First-principles data

compound	symmetry	case	experiment	functional	remark	result
Ge3Si3N8	C2	-	-	MACE-MPA-0 (machine-learned potential)	-	formation energy per atom -0.53 eV/atom
Cu9Au2Pt	P-3m1	-	-	EAM (force field)	-	lowest zone-center optical phonon frequency (negative if imaginary) 56.36 cm^-1
Ca2CuO2Cl2	I4/mmm	(100) surface, 9.5 Å film	-	AM05	-	WF 4.30 eV
ordered Mg0.5Zn0.5Se (10-10)	R-3m	slab thickness = 7.7 Å	-	PBEsol+D3(BJ)	-	EA 4.63 eV
SnTiSe4 (110)	Imma	slab thickness = 7.8 Å	-	PBE	-	ionisation energy 5.68 eV
InBiSe3	R3m	nanosheet, N = 2 layers	InBiSe3 (alloy, R-3m): band gap = 0.85 eV (film, optical)	PBE0@PBE	-	calculated bandgap 1.73 eV
Co9MoNbTa	R3m	-	-	PBEsol	-	mean atomic volume 11.4 Å³/atom
Bi2Ni (001)	C2/m	slab thickness = 16.4 Å	-	PBEsol	-	WF 4.06 eV
ordered Ge0.75Sn0.25 (110)	C2/m	H-terminated 8.0 Å slab	-	PBEsol	-	EA 3.64 eV
AlMoGe	P3212	antimony substitutional on germanium (SbGe), 1-in-9 replacement	-	PBEsol	-	DOS within ~0.4 eV of E_F 0.487 states/eV per atom
rock-salt PbTe	Fm-3m	(001) surface, 6.4 Å film	bulk PbTe (rocksalt, Fm-3m): smallest direct gap = 0.32 eV (300 K)	WC	-	calculated minimum vertical band gap 1.141 eV
TiZrP2Cl2	Pm	nanosheet, 1 layer thick	-	rVV10	-	cleavage energy 0.35 J m⁻²
SiO2	P1	gallium substitutional on silicon (GaSi) (site 2 of 4), 1-in-8 replacement	-	PBEsol	-	energy of substitution 5.81 eV
Sn	Fm-3m	(110) surface, 8.5 Å film	-	r2SCAN	-	DOS within ~0.2 eV of E_F 0.596 states/eV per atom
AlGa2In5Sb8	Amm2	tin substitutional on indium (SnIn) (site 3 of 3), with 10% tin	-	r2SCAN	-	cell parameter a 4.544 Å; lattice parameter b 18.15 Å; c 12.85 Å; avg. dopant–NN distance (4 neighbors) 2.866 Å; volume change per atom 1.039 %
ordered Hf0.25Ti0.75Si2	C222	-	-	PBEsol	-	DOS within ~0.4 eV of E_F 0.341 states/eV per atom
ε-InAu3 (100)	-	slab thickness = 7.1 Å	-	LDA	-	DOS within ~0.2 eV of E_F 0.463 states/eV per atom
Sc3Y2N5	C2/m	-	-	PBEsol	-	cell parameter a 10.87 Å; lattice parameter b 3.268 Å; c 8.022 Å; calculated density 5.117 g cm⁻³; average nearest-neighbour interatomic distance 2.263 Å; angle between the a and c axes of the conventional cell 119.4 deg
CuO	P42/mmc	neutral copper vacancy (VCu), 32-atom cell, O-rich growth conditions	-	PBE	doubtful: it includes the strain energy of another functional's geometry	formation enthalpy 0.34 eV
Ru3OsP8	C2/m	-	-	GLLB-SC	-	electron effective mass m* 0.62 m0
Ru3NbTa2	P4/mmm	neutral tantalum vacancy (VTa), 24-atom host supercell, chemical potentials taken from the elemental phases	-	PBEsol	-	formation enthalpy 1.97 eV
CuBiSeO (100)	P4/nmm	slab thickness = 7.9 Å	-	RPBE	doubtful: it includes the strain energy of another functional's geometry	E_surf 0.21 J m⁻²
PtTi2ZrSi4	Pm	germanium substitutional on silicon (GeSi) (site 1 of 4), 1-in-16 replacement	-	revTPSS	-	DOS within ~0.4 eV of E_F 0.582 states/eV per atom
W3Nb (010)	Cmmm	slab thickness = 4.5 Å	-	PET-MAD-S 1.6 (machine-learned potential)	-	E_surf 3.13 J m⁻²